Computed values

formula, space group, case, functional, remark, result, measured
Er3Al5O12, Ia-3d, -, DFT-PBE, -, vL 7.05 km/s; shear wave velocity 4.09 km/s; θD 608 K, Debye temperature 630 K
CdP4, P21/c, -, vdW-DF-cx, -, lattice parameter a 5.240 Å; cell length b 5.135 Å; c lattice constant 7.624 Å; beta 99.36 degrees, "a = 5.27, b = 5.19, c = 7.66 Å (X-ray diffraction, on the paper's own axes)"
rhombohedral BiI3, -, -, MS2, -, ΔEf -0.44 eV per atom, formation enthalpy -150 kJ/mol (298 K)
RbC8, Fddd, -, DFT (LDA), -, average volume per atom 12.7 Å^3/atom, -
Ruddlesden–Popper Sr3Ti2O7, I4/mmm, -, DFT-PBEsol, -, calculated minimum direct energy gap 2.18 eV, -
wolframite NiWO4, -, -, r2SCAN+U, without LO-TO splitting, top zone-centre optical mode 893 cm^-1, "highest zone-centre phonon 890 cm⁻¹ (wolframite, monoclinic P2/c, powder, Raman spectroscopy)"
YB6, Pm-3m, -, PBE+D3, -, ΔEf -0.42 eV per atom, -
Cs2ZnGe3S8, P21/c, on the r2SCAN+rVV10 structure, DFT-HSE06, it relaxed far from the starting structure, calculated band-gap energy 3.20 eV, Cs2ZnGe3S8 (phase not stated): band gap 3.32 eV
eskolaite (Cr2O3), -, -, optB86b-vdW, -, bulk modulus 215 GPa, "bulk modulus 231 GPa (eskolaite, isothermal, high-pressure XRD)"
Rh2S3, Pbcn, -, PBE0, -, lattice parameter a 8.450 Å; cell length b 5.971 Å; c lattice constant 6.134 Å, "a = 8.462, b = 5.985, c = 6.138 Å (diffraction, on the paper's own axes)"
3R-CuCrO2, -, -, DFT-r2SCAN, -, lattice parameter a 2.959 Å; c lattice constant 17.124 Å, "a = 2.975, c = 17.102 Å (mcconnellite)"
C-type Y2O3, -, -, r2SCAN0, -, calculated minimum direct energy gap 6.77 eV, band gap 5.6 eV (cubic)